Simulation summary

| Crystal | Symmetry | Theory | Remark | Result | experiment |
|---|---|---|---|---|---|
| WRu7 | P-6m2 | r²SCAN | - | interband ε2 (3 eV) 33; interband ε2 (5 eV) 11 | - |
| Na3Ag3CuCl8 | C2/m | r²SCAN | - | net magnetic moment 0.00 μB per atom | - |
| NbAgAu2 | P4/mmm | r²SCAN | - | states at the Fermi level per eV per atom of its element (Nb 4d) 1.33; states at the Fermi level per eV per atom of its element (Ag 4d) 0.053; states at the Fermi level per eV per atom of its element (Au 5d) 0.16 | - |
| C14H12BrNO | P21 | r2SCAN+rVV10 | - | electron density of states mass 4.7 m_e; effective density of conduction states at 300 K 2.6e+20 per cm³; distance to the next conduction band 0.00 eV; hole mass 5.1 m_e; hole density of states mass 4.4 m_e; effective density of valence states at 300 K 2.3e+20 per cm³ | - |
| NaVF4 | P2_1/c | r2SCAN+U | - | nearest neighbours (V–F) 1.86 Å; nearest neighbours (Na–F) 2.21 Å | - |
| CaAgAu2Zn4 | R-3m | r²SCAN | - | field gradient Vzz (Ca) -0.57 ×10²¹ V/m²; field gradient's asymmetry (Ca) 0.00; quadrupole coupling size (Ca) 0.562 MHz; highest NQR line (Ca) 0.120 MHz; field gradient Vzz (Ag) 0.98 ×10²¹ V/m²; field gradient's asymmetry (Ag) 0.00 | - |
| Rb2AgInCl6 | R-3 | r2SCAN+rVV10 | - | field gradient Vzz (Rb) 1.02 ×10²¹ V/m²; field gradient's asymmetry (Rb) 0.00; quadrupole coupling size (Rb) 3.30 MHz; highest NQR line (Rb) 1.65 MHz; field gradient Vzz (Ag) 0.75 ×10²¹ V/m²; field gradient's asymmetry (Ag) 0.00 | - |
| Ba2Sb2Te | I4/mmm | r2SCAN+rVV10 | - | interband ε2 (0.5 eV) 2.0; interband ε2 (0.75 eV) 15; interband ε2 (1 eV) 5.1; interband ε2 (1.25 eV) 2.5; interband ε2 (1.5 eV) 2.1; interband ε2 (2 eV) 2.2 | - |
| Ca3Ni4Cu2 | C2/m | r²SCAN | - | field gradient Vzz (Cu) 3.87 ×10²¹ V/m²; field gradient's asymmetry (Cu) 0.59; quadrupole coupling size (Cu) 20.6 MHz; highest NQR line (Cu) 10.9 MHz | - |
| loellingite iron diarsenide | - | r²SCAN | - | bulk over shear modulus 1.19; longitudinal sound speed 6.49 km/s; transverse sound speed 4.09 km/s; mean sound speed 4.50 km/s; Debye temperature 543 K; minimum lattice thermal conductivity 1.3 W/(m K) | Debye temperature = 510 K (single crystal, calorimetric, specific heat) |
| Ba4SiSeI2 | P2/m | r2SCAN+rVV10 | - | volume 41.5 Å³ per atom | - |
| Pd6CuZn5 | Cmmm | r²SCAN | - | formation energy -0.54 eV per atom | - |
| H2SO4 | P21/c | r2SCAN+rVV10 | - | electrons per atom (filled shells, H 1s) 0.4; band centre from the valence band top (filled shells, H 1s) -8.09 eV; electrons per atom (filled shells, S 3p) 1.3; band centre from the valence band top (filled shells, S 3p) -6.29 eV; electrons per atom (filled shells, O 2p) 4.8; band centre from the valence band top (filled shells, O 2p) -2.85 eV | - |
| Ti3Sn5S12 | Pm | r2SCAN+rVV10 | - | elastic constant (C11) 42.0 GPa; elastic constant (C12) 25.2 GPa; elastic constant (C13) 23.5 GPa; elastic constant (C22) 114 GPa; elastic constant (C23) 18.2 GPa; elastic constant (C33) 48.3 GPa | - |
| BaNiBi2 | Cmcm | r2SCAN+rVV10 | - | nearest neighbours (Ni–Bi) 2.59 Å; nearest neighbours (Ba–Bi) 3.62 Å | - |
| Ca2La2Ir | P4/mmm | r²SCAN | - | absorption of a small sphere in water (400 to 700 nm) 29 μm²/μm³; absorption of a small sphere in water (700 to 1350 nm) 6.1 μm²/μm³ | - |
| YbCd(OH)2Br2 | P3m1 | r2SCAN+rVV10 | - | sizes of spin moments (with spin-orbit coupling, Yb) 0.12 μB; net spin moment (with spin-orbit coupling) 0.12 μB per formula unit | - |
| ordered VW0.8Mo0.2 | P4/mmm | r²SCAN | - | volume 14.4 Å³ per atom | - |
| Sc6CO2N2 | C2/m | r²SCAN | metallic, and in good metals electrons carry most of the heat | bulk over shear modulus 1.38; longitudinal sound speed 8.81 km/s; transverse sound speed 5.35 km/s; mean sound speed 5.91 km/s; Debye temperature 755 K; minimum lattice thermal conductivity 2.0 W/(m K) | - |
| Mg2PtCu3 | R-3m | r²SCAN | - | volume 14.7 Å³ per atom | - |
| Rb2Cu2USe4 | C2/m | r2SCAN+rVV10 | - | nearest neighbours (Cu–Se) 2.44 Å; nearest neighbours (U–Se) 2.82 Å; nearest neighbours (Rb–Se) 3.39 Å | - |
| VNiAs | Pnma | r²SCAN | - | elastic constant (C44) 76.9 GPa; elastic constant (C55) 78.0 GPa; elastic constant (C66) 91.9 GPa | - |
| MnSO4 | P-1 | r2SCAN+U | - | formation energy -1.76 eV per atom | MnSO4 (Cmcm): formation enthalpy = -254.5 kcal/mol (298 K) |
| Tl3Cr2NpSe6 | C2/m | r2SCAN+rVV10 | - | states at the Fermi level per eV per atom of its element (Tl 6s) 0.014; states at the Fermi level per eV per atom of its element (Tl 6p) 0.12; states at the Fermi level per eV per atom of its element (Cr 3d) 0.24; states at the Fermi level per eV per atom of its element (Np 6d) 0.023; states at the Fermi level per eV per atom of its element (Np 5f) 0.71; states at the Fermi level per eV per atom of its element (Se 4p) 0.072 | - |
| CsAg2AlF6 | R-3 | r²SCAN | - | distance to the next valence band 0.00 eV | - |
| LiAgPdF6 | P-31c | r2SCAN+SOC | - | valence spin splitting 0.00 meV; valence spin splitting coefficient α 0.00 eV Å; conduction spin splitting 0.00 meV; conduction spin splitting coefficient α 0.00 eV Å | - |
| VPd9Zn2 | P4/mmm | r²SCAN | - | quadrupole coupling size (Zn) 1.03 MHz; highest NQR line (Zn) 0.308 MHz | - |
| Cs3Sn2I2Cl5 | I4/mmm | r2SCAN+SOC | - | valence spin splitting 0.00 meV; valence spin splitting coefficient α 0.00 eV Å; conduction spin splitting 0.00 meV; conduction spin splitting coefficient α 0.00 eV Å | - |
| C11H7N5 | Cc | r2SCAN+rVV10 shifted to the HSE06 gap | - | onset of direct absorption at 1 per μm 3.78 eV; calculated onset above band gap 0.07 eV; onset of direct absorption at 10 per μm 3.79 eV; direct absorption at 589 nm 0.00 per μm; efficiency of an ideal solar cell 0.5 μm thick by direct absorption 0.3 % | - |
| Ti4TaBi | P-1 | r²SCAN | - | mean Bader basin volume (Ti) 14.6 Å³; mean Bader basin volume (Ta) 24.3 Å³; mean Bader basin volume (Bi) 30.8 Å³ | - |
| Sr6Au5Sb | Immm | r²SCAN | - | volume 28.7 Å³ per atom | - |
| Y6CoAs2 | Imm2 | r²SCAN | - | magnetisation 0.20 T; spin polarisation at Fermi level 40 % | - |